α-cristobalite SiO$_2$ (P4$_1$2$_1$2) was studied in DFT-LDA, where its volume equals 13 A^3/atom. Experimentally, it has a volume of 14.35 Å³/atom (diffraction).
Within DFT (r2SCAN), ordered Hf$_{0.5}$Zr$_{0.5}$N (P$\bar{6}$m2) (-2% uniaxial strain parallel to [0001]) is found to have a volume of 12 A^3/atom.
TaWS$_3$Se (P3m1) was studied in PBE+D3(BJ), where its volume equals 19 A^3/atom.
wurtzite ZnSe (P6$_3$mc) (+1% biaxial strain parallel to (0001)) was studied in vdW-DF-cx, where its volume equals 24 A^3/atom. When unstrained ZnSe (P63mc) is measured, the volume is 22.39 Å³/atom (diffraction).
Within EAM (force field), tetrataenite (NiFe) (-0.75% uniaxial strain parallel to [001]) is found to have a volume of 10 A^3/atom. Measurements on unstrained NiFe (P4/mmm) find a volume of 11.49 Å³/atom (diffraction).
CrTi$_6$C$_4$Al (P$\bar{6}$m2) (-0.5% biaxial strain parallel to (0001)) was studied in DFT (PBE), where its volume equals 12 A^3/atom.
PdNi$_2$ (Immm) was studied in EAM (force field), where its volume equals 12 A^3/atom.
Within DFT (PBEsol), ordered Cd$_{0.5}$Zn$_{0.5}$Te (Cm) (-1.5% biaxial strain parallel to (001)) is found to have a volume of 31 A^3/atom.